Simulation summary

Pt3CuAl2 (P3m1), +2.4% biaxial strain in the (0001) plane by r2SCAN+D3(BJ)-ATM → V/N 15.0 Å³/atom
tetragonal Al2CTe (P-4m2, #115) by PET-OMAD-S (machine-learned potential) → incompressibility 91 GPa
V4Fe3Co3Al2 (I4/mmm) by PBEsol → incompressibility 218 GPa
tetragonal Ag2InBO4 (I-4, #82) by vdW-DF3-opt2 → V/N 12.5 Å³/atom
Li2SiSe3 (Imm2), on the lattice of Li2GeSe3 by LAK → theoretical direct band gap 1.323 eV
orthorhombic Na2Be2AsP (Imma, #74) by PBEsol → incompressibility 49 GPa
tetragonal La2AsTe (P4/mmm, #123), constrained to the La2AsSe lattice by HSE06 → wavenumber of the lowest-lying optical phonon at the Brillouin zone centre (negative if imaginary) 64.71 cm^-1
orthorhombic Si3GeO8 (Pmmm, #47) by r2SCAN → D_calc 4.827 g/cm^3, mean NN distance 1.780 Å, a-axis lattice constant 2.719 Å, length of lattice vector b 5.989 Å, lattice constant c 6.018 Å, average nearest-neighbor distance at the 6-coordinate Si site 1.792 Å
hexagonal KBC (P6_3/mmc, #194) by PET-OMAD-S (machine-learned potential) → C44 63.83 GPa, Poisson's ratio (Voigt–Reuss–Hill average) 0.137, longitudinal sound speed in the polycrystalline material 9.171 km/s, polycrystalline shear wave velocity 5.946 km/s, Debye temperature ΘD from the average sound velocity 865.2 K
orthorhombic Sc3Zr2TiCo6 (Cmmm, #65), (001) plane strained biaxially by +1.2% by PBEsol (remark: without LO-TO splitting) → highest-frequency Γ mode without LO–TO splitting 293 cm^-1
tetragonal LaGa3Al (I4mm, #107) by PBEsol → wavenumber of the lowest-lying optical phonon at the Brillouin zone centre (negative if imaginary) 60.02 cm^-1
D022 VPt3 (I4/mmm, #139), (100) in-plane biaxial strain of +3%, no out-of-plane cell relaxation by r2SCAN → near-Fermi-level density of states (DOS, window half-width ≈ 0.2 eV) 0.803 states/eV per atom, mean Fermi speed 3.834 10⁵ m/s, spin polarisation in the vicinity of the Fermi level 46.47 %, largest on-site spin moment 1.517 μ_B, E_strain 42.19 meV atom⁻¹, average in-plane stress (σxx + σyy)/2 (tensile > 0) 14.02 GPa; vs lab value: unstrained VPt3 (phase not stated): ordered moment = 1 μB (for V, 1.7 K, atomically ordered)
hexagonal Sr2ZnCuAs2 (P-6m2, #187) by WC → V/N 22.7 Å³/atom
orthorhombic IrPdO4 (Cmmm, #65) by PBEsol → net spin moment 0.11 μB per atom
Ba2SiO4 (Fddd) by r2SCAN (remark: without LO-TO splitting) → highest-frequency Γ mode without LO–TO splitting 875 cm^-1; vs lab value: Ba2SiO4 (Pnma): highest zone-centre phonon = 910 cm⁻¹ (powder, Raman)
Na3YP2O8 (C2/m) by r2SCAN → theoretical direct band gap 5.617 eV